{"compound": "WMoSe2S2", "space_group": "P3m1", "system": "neutral Se vacancy (site 3 of 4), 36-atom cell", "method": "HSE06@PBE", "calculated widest DOS gap near the Fermi level E_F [eV]": 0.932, "calculated electronic gap between occupied and empty levels [eV]": 0.932, "observed": "WMoSe2S2 (alloy, P63/mmc): optical gap = 1.74 eV (nanostructure, UV-Vis absorbance)"}
{"compound": "Sc2InGaN4", "space_group": "#166", "system": "neutral point defect V_Sc, 32-atom cell", "method": "DFT-r2SCAN", "remark": "doubtful", "M_tot per cell [μB]": 2.989}